compound	symmetry	system	functional	E_vac − E_VBM [eV]	experiment
orthorhombic Si2N2O (disilicon dinitride oxide)	Cmc2_1	(010) surface, t_film = 11.0 Å	PBE0@PBE	7.93	-
SnGeSe2S2	-	nanosheet	PBE+D3+SOC	6.05	-
ilmenite-type ZnSnO3	R-3	(0001) surface, 9.5 Å film	WC	6.77	-
gamma-gallium(II) selenide	-	nanosheet, 1 monolayer	PBE+D3(BJ)	5.84	GaSe (P-6m2): ionisation energy = 5.4 eV (ultraviolet photoemission in ultrahigh vacuum)
tetragonal AlLaCaO4	I4mm	(100) surface, t_film = 3.7 Å	PBEsol	4.67	-
Ga3AlN4	Cm	(010) surface, 8.0 Å film	r2SCAN	6.00	-
orthorhombic GaInP2	Pmn2_1	(100) surface, t_film = 4.0 Å	PBEsol+D3(BJ)	5.47	-
tetragonal ZrGeO4 (zirconium germanate)	I-4m2	(100) surface, t_film = 7.7 Å	optB86b-vdW	6.85	-